Simulation summary

At the LAK level, covellite CuS [P63/mmc, hexagonal] shows a V/N of 17.8 Å^3/atom. As measured, it has a volume of 17.01 Å³/atom (diffraction).

At the LAK level, CoGa3 [P42/mnm, tetragonal] shows a V/N of 16.4 Å^3/atom. Measurements on it find a volume of 15.33 Å³/atom (diffraction).

At the AM05 level, Heusler Ru2SiTi shows a V/N of 13.0 Å^3/atom.

At the revTPSS level, BiTaO4 [Pnna] shows a V/N of 13.9 Å^3/atom. Measurements on BiTaO4 (Pnna) find a volume of 13.72 Å³/atom (diffraction).

At the revPBE level, A15 GaV3 [Pm-3n, cubic] shows a V/N of 13.9 Å^3/atom.

At the LAK level, Bi3CsSe5 [Pnma, orthorhombic] shows a V/N of 35.0 Å^3/atom. When it is measured, the volume is 32.86 Å³/atom (293 K, diffraction).

According to r2SCANh, schreibersite (Fe3P) has a V/N of 11.7 Å^3/atom.

At the LAK level, Heusler InPd2Zr shows a V/N of 18.9 Å^3/atom.

According to LDA, rutile F2Ni has a V/N of 10.3 Å^3/atom. In experiments on F2Ni (P42/mnm), the volume is 11.11 Å³/atom (diffraction).

According to MS2, dimorphite (As4S3) has a V/N of 29.7 Å^3/atom. When it is measured, the volume is 26.28 Å³/atom (diffraction).

According to PBE+D3, Ba2InSbSe5 [Cmc21, orthorhombic] has a V/N of 29.5 Å^3/atom. When it is measured, the volume is 29.56 Å³/atom (153 K, diffraction).

According to r2SCAN, FeSi-type GeRu has a V/N of 14.3 Å^3/atom.

According to vdW-DF2, half-Heusler MnNiSb [F-43m] has a V/N of 18.9 Å^3/atom. Experiment gives it a volume of 17.16 Å³/atom (diffraction).

At the HSE06 level, B27 SiTi shows a V/N of 14.6 Å^3/atom.

According to r2SCAN+rVV10, triclinic CuO4W [P-1, triclinic] has a V/N of 10.9 Å^3/atom. As measured, CuO4W (P-1) has a volume of 11.02 Å³/atom (diffraction).

At the r2SCAN+rVV10 level, ω-B2W shows a V/N of 9.1 Å^3/atom. Experiment gives it a volume of 8.91 Å³/atom (diffraction).

At the rVV10 level, Heusler Ni2VSn [Fm-3m] shows a V/N of 14.1 Å^3/atom. Experiment gives it a volume of 13.74 Å³/atom (diffraction).

According to B3LYP, cubic BaTiO3 [Pm-3m] has a V/N of 13.0 Å^3/atom. Measurements on it find a volume of 13.61 Å³/atom (diffraction).

According to r2SCAN, BLi2Pt3 [P4332, cubic] has a V/N of 13.0 Å^3/atom. Experiment gives BLi2Pt3 (P4332) a volume of 12.84 Å³/atom (diffraction).

At the PBEsol level, EuIr2Si2 [I4/mmm] shows a V/N of 16.7 Å^3/atom. In the lab, EuIr2Si2 (I4/mmm) shows a volume of 16.78 Å³/atom (diffraction).

According to optB86b-vdW, Br2Mg [P-3m1, trigonal] has a V/N of 26.7 Å^3/atom.

According to r2SCAN, RbSb [P212121, orthorhombic] has a V/N of 43.7 Å^3/atom. As measured, RbSb (P212121) has a volume of 42.17 Å³/atom (diffraction).

According to r2SCAN, I5Nb [P-1, triclinic] has a V/N of 41.8 Å^3/atom. In experiments on it, the volume is 37.95 Å³/atom (diffraction).

According to r2SCAN+D3, BaMn2Sb2 [I4/mmm, tetragonal] (remark: D3 may have made this false) has a V/N of 27.4 Å^3/atom.

According to BLYP, marcasite-type RuSb2 has a V/N of 23.3 Å^3/atom. In experiments on it, the volume is 21.05 Å³/atom (diffraction).

According to HSE06, Br9Rb3Sb2 [P-3m1, trigonal] has a V/N of 38.5 Å^3/atom. In experiments on it, the volume is 37.89 Å³/atom (diffraction).

At the HSE06+D3 level, Hg3Te4Tl2 [C2/c, monoclinic] shows a V/N of 30.3 Å^3/atom. As measured, it has a volume of 31.42 Å³/atom (293 K, diffraction).

At the r2SCAN+rVV10 level, chalcopyrite GeP2Zn [I-42d, tetragonal] shows a V/N of 19.7 Å^3/atom. Experimentally, GeP2Zn (I-42d) has a volume of 20.05 Å³/atom (diffraction).

At the r2SCAN0 level, CrF3 [R-3c, rhombohedral] shows a V/N of 11.8 Å^3/atom.

According to PBE+D3, NaInTe2 [I4/mcm] has a V/N of 29.8 Å^3/atom. In experiments on it, the volume is 31.53 Å³/atom (diffraction).

According to PBE, PtSe2 [P-3m1, trigonal] (remark: it relaxed far from the starting structure) has a V/N of 26.5 Å^3/atom. In experiments on PtSe2 (P-3m1), the volume is 20.18 Å³/atom (diffraction).

According to r2SCAN+rVV10, cubic CaO3Zr has a V/N of 13.8 Å^3/atom. Measurements on it find a volume of 12.99 Å³/atom (diffraction).